Calculated properties

TiWCo6 [P-6m2, no. 187] | DFT (PBEsol) | N(E) within ~0.2 eV of EF 0.948 states/eV per atom
double perovskite LiLa2RuO6, -0.75% (010) biaxial strain | DFT (PBE) | mh* (harmonic average over directions) 2.228 m_0 | largest on-site spin moment 1.474 Bohr magnetons | E_strained − E_unstrained 0.779 meV per atom | ⟨σ∥⟩ (tension positive) -1.253 GPa; vs experiment: unstrained LiLa2RuO6 (P21/c): ordered moment 2.2 μB (for Ru, give or take 0.2, by neutron diffraction)
Li4AgCl5 [I4/mmm, no. 139] | r2SCANh | computed Eg^dir 5.244 eV
BiGaN2 [R-3m, no. 166] | PET-MAD-S 1.6 (machine-learned potential) | volume 13 A^3/atom
MgCd2Te3 [P63mc] | r2SCAN meta-GGA | single-crystal elastic constant C33 67.74 GPa | single-crystal elastic constant C44 11.50 GPa | Hill-averaged Poisson ratio 0.346 | longitudinal sound velocity vl (polycrystalline) 3.385 km s⁻¹ | polycrystalline shear wave velocity 1.641 km s⁻¹ | Debye temperature from elastic wave velocities 168.2 K
Si [Ia-3, no. 206], +3% (001) biaxial strain | DFT (PBEsol) | lowest zone-center optical phonon frequency (negative if imaginary) 152.1 cm-1
MgPbO3 [R-3, no. 148], P = 5 GPa | r2SCAN+D3(BJ) (remark: doubtful: it includes the strain energy of another functional's geometry) | enthalpy difference with respect to the R3c structure 27.91 meV per atom
CoFe [P-6m2, no. 187], -0.5% (0001) biaxial strain | MEAM (force field) | volume 11 A^3/atom; vs experiment: unstrained CoFe (Pm-3m): volume 11.66 Å³/atom (diffraction)
Ca2VN3 [C2/c, no. 15], +0.75% (001) biaxial strain | PET-OMAD-S (machine-learned potential) | volume 14 A^3/atom; vs experiment: unstrained Ca2VN3 (C2/c): volume 14.09 Å³/atom (293 K, diffraction)
TiMoS4 [P-6m2], -1% uniaxial strain along [1-100] | rSCAN (remark: doubtful) | N(E) within ~0.2 eV of EF 0.133 states/eV per atom
SrLuCuS3 [Cmcm, no. 63], ε_biax = +3% in the (001) plane, all other strains zero | r2SCAN meta-GGA | computed bandgap energy 1.7 eV
K2PtC2 [P-3m1, no. 164] | DFT (PBE) | average electron effective mass 0.26 m_0
Pb5Zr3Ti2O15 [R3m, no. 160], +1.2% (0001) biaxial strain | DFT (PBE) | average electron effective mass 1.12 m_0
beta-Si3N4 [P63/m], started as P63 | PBE+D3(BJ) | structural energy difference relative to the I-43d form -58.03 meV per atom
ZrSe2 [P42/nmc, no. 137] | DFT (PBEsol) | computed bandgap energy 0.4 eV; vs experiment: ZrSe2 (P-3m1): band gap 1.18 eV
BaLu2Zr [P-6m2, no. 187] | TPSS (remark: doubtful: it includes the strain energy of another functional's geometry) | E_f 0.2 eV/atom
W3MoSe4Te4 [P3m1, no. 156], -1% (0001) biaxial strain | SCAN | computed Eg^dir 0.685 eV
ZnSnN2 [P3m1], on the lattice of ZnGeN2 | DFT (PBE) | average nearest-neighbor distance ⟨dNN⟩ 1.956 Å | average of the 4 shortest interatomic distances from the Sn site 2.023 Å
Mg10GaBi [C2] | vdW-DF-C09 (remark: doubtful: the k-mesh, or the interpolation on it, may be too coarse) | N(E) within ~0.4 eV of EF 0.416 states/eV per atom
MgHgZnS3 [P3m1] | HSE06 hybrid DFT | computed Eg^dir 1.986 eV
YLu3Ni4Sb4 [P-43m, no. 215], P = 9 GPa | r2SCAN meta-GGA | lowest zone-center optical phonon frequency (negative if imaginary) 93.45 cm-1
CsCdF3 [Pm-3m, no. 221], in the unit cell of CsMgF3 | LDA+U | computed Eg^dir 5.516 eV
Tl3Br2I [P-6m2, no. 187], uniaxially strained by +1% along [0001] | DFT (PBEsol) | E_strained − E_unstrained 0.197 meV per atom | uniaxial stress σ (positive in tension) 0.161 GPa
Cd3Zn3Se2Te4 [P3m1, no. 156], uniaxially strained by +1% along [1-100] | DFT (PBE) | average strain perpendicular to the loading direction -0.298 %
cubic BaNbO3 | DFT (PBEsol) | E_f -2.9 eV/atom
BiRuTi2O6 [R3, no. 146], P = 5 GPa | DFT (PBEsol) | volume 11 A^3/atom
ZrAg [R-3m, no. 166] | DFT (PBEsol) | N(E) within ~0.2 eV of EF 1.022 states/eV per atom | average vF 4.058 10⁵ m/s | G_VRH 22.46 GPa | polycrystalline Young's modulus (Hill) 62.86 GPa | structural energy difference relative to the P4/nmm form 214.4 meV per atom | Hill-averaged Poisson ratio 0.400
GaSb | PBE+D3(BJ) | incompressibility 50 GPa; vs experiment: bulk modulus 56.35 GPa (zincblende, single crystal, 300 K)
VSeS [P-6m2, no. 187], in the unit cell of MoSeS | PBE+D3(BJ) | computed bandgap energy 0.0 eV
Mg3HgF8 [C2/m, no. 12] | DFT (PBEsol) | incompressibility 86 GPa
Sn8SSe7 [Pm] | DFT-LDA | E_f -0.5 eV/atom
rock-salt SnSb | MACE-MPA-0 (machine-learned potential) | E_f 0.0 eV/atom